Computed values

MgSnSTe (112̄0) (space group R3m, no. 160), 18.3 Å slab by HSE06@PBE -> calculated direct band gap 0.844 eV
Sb2Se2Te (space group R-3m), sheet, 2 layers by LDA -> calculated direct band gap 0.421 eV
galena (PbS) (space group Fm-3m) by PW91 -> calculated direct band gap 0.312 eV [expt.: smallest direct gap = 0.41 eV (rocksalt, 300 K, direct)]
ordered Mo₀.₅W₀.₅S₂ (space group Cm, no. 8), 2D sheet, N = 2 layers by HSE06@PBE -> calculated direct band gap 2.248 eV [expt.: bulk Mo0.5W0.5S2 (alloy, P63/mmc): smallest direct gap = 1.86 eV (300 K, A exciton transition energy, exciton binding not added)]
ordered Hf₀.₅Zr₀.₅O₂, (001)-oriented film, ~8 Å thick ({101} of the parent tetragonal lattice), outermost O replaced by Se by RPBE -> calculated direct band gap 1.560 eV
SrSnS₃ (010) (space group Pnma, no. 62), 3.9 Å slab by GGA-PBEsol -> calculated direct band gap 2.569 eV
PtS2 (space group P-3m1), sheet, 2 layers by r²SCAN -> calculated direct band gap 1.380 eV
Y₂Sc₃N₅ (110) (space group I4/mmm, no. 139), 7.0 Å slab by GGA-PBEsol (remark: doubtful: the gap is so narrow that the bands may be crossed or inverted) -> calculated direct band gap 0.114 eV
wurtzite zinc monoselenide (112̄0) (space group P6₃mc, no. 186), 6.1 Å slab by GGA-PBEsol -> calculated direct band gap 2.616 eV [expt.: bulk ZnSe (wurtzite, P63mc): band gap = 2.8 eV (300 K, direct)]
WMoSe4 (space group Pmmn), sheet, 2 layers by HSE06+D3(BJ)-ATM -> calculated direct band gap 1.847 eV [expt.: bulk WMoSe4 (alloy, P63/mmc): smallest direct gap = 1.6 eV (80 K, reflectance)]
ordered Ba₀.₅Sr₀.₅ZnOS (010) (space group Amm2, no. 38), 7.7 Å slab by GGA-PBEsol -> calculated direct band gap 2.001 eV
AgCl (silver monochloride), (001)-oriented film, ≈11 Å thick, Ag → Li substitution at the outermost Ag sites by PBE+D3 -> calculated direct band gap 3.293 eV
Ge₂N₂O (110) (space group Cmc2₁, no. 36), 19.7 Å slab by optB86b-vdW -> calculated direct band gap 2.318 eV
ordered In₀.₅Al₀.₅Sb₀.₅As₀.₅ (112̄0) (space group P3m1, no. 156), 6.6 Å slab by PBEsol0 -> calculated direct band gap 2.303 eV
orthorhombic lanthanum gallium oxide (100) (space group Pnma, no. 62), 8.3 Å slab by GGA-PBEsol -> calculated direct band gap 2.704 eV [expt.: bulk LaGaO3 (Pnma): band gap = 4.4 eV]
CdI2-type stannic selenide, 2D sheet, N = 3 layers by HSE06@PBE -> calculated direct band gap 1.519 eV [expt.: bulk SnSe2 (CdI2 type, P-3m1): smallest direct gap = 1.62 eV (single crystal, 300 K, forbidden direct transitions, optical absorption edge)]
6H-cadmium diiodide (space group P3̄m1, no. 164), 2D sheet, N = 2 layers by GGA-PBEsol -> calculated direct band gap 2.435 eV [expt.: CdI2 (P63mc): smallest direct gap = 3.8 eV (at an unstated temperature, by optical reflectivity, on a single crystal)]
PbSnO₂ (space group P4mm, no. 99), 2D sheet, 1L by HSE -> calculated direct band gap 3.352 eV
Cu₂SnS₃ (dicopper tin trisulfide) (space group Cc, no. 9), (010)-oriented surface, 5.8 Å slab by PBE+D3(BJ) (remark: doubtful: the gap is so narrow that the bands may be crossed or inverted) -> calculated direct band gap 0.269 eV
HfSiC₂ (112̄0) (space group R3m, no. 160), 9.8 Å slab by GGA-PBEsol -> calculated direct band gap 0.939 eV
ordered GaTe₀.₅Se₀.₅ (space group R3m, no. 160), 2D sheet, N = 3 layers by HSE -> calculated direct band gap 1.326 eV [expt.: GaTe0.5Se0.5 (alloy, monoclinic, C2/m): band gap = 1.8 eV (nanostructure, photoluminescence)]
AlB₂N₃ (space group P3m1, no. 156) by HSE06@PBE -> calculated direct band gap 5.640 eV
wurtzite magnesium selenide (112̄0) (space group P6₃mc, no. 186), 4.2 Å slab by HSE06@PBE -> calculated direct band gap 4.125 eV [expt.: bulk MgSe (zincblende, F-43m): band gap = 4.0 eV]
SnPtS₄ (space group C2/m, no. 12), 2D sheet, N = 2 layers by HSE06@PBE -> calculated direct band gap 2.013 eV
ordered Cd₀.₅Hg₀.₅S (100) (space group Pmn2₁, no. 31), 4.2 Å slab by HSE06@PBE -> calculated direct band gap 2.783 eV
ScCdInO₄ (112̄0) (space group R3m, no. 160), 5.1 Å slab by PBE0+D3(BJ)-ATM -> calculated direct band gap 3.710 eV
ordered Cd₀.₅Zn₀.₅S (101̄0) (space group P6₃mc, no. 186), 6.9 Å slab by HSE -> calculated direct band gap 2.511 eV
In2SeS (space group P63mc), sheet, 2 layers by HSE06@PBE -> calculated direct band gap 1.914 eV
trirutile magnesium ditantalate (001), 4.6 Å slab by HSE06@PBE -> calculated direct band gap 3.668 eV [expt.: MgTa2O6 (P42/mnm): optical gap = 4.28 eV (at an unstated temperature, from the absorption edge in transmission, on a single crystal)]
HfSnS₄ (space group P2₁, no. 4) by RPBE -> calculated direct band gap 0.896 eV
CuInPI (112̄0) (space group R3m, no. 160), 14.5 Å slab by HSE06+D4 -> calculated direct band gap 1.812 eV
SrCa₂MgPb₂ (100) (space group Pmn2₁, no. 31), 7.6 Å slab by GGA-PBE (remark: doubtful: the gap is so narrow that the bands may be crossed or inverted) -> calculated direct band gap 0.127 eV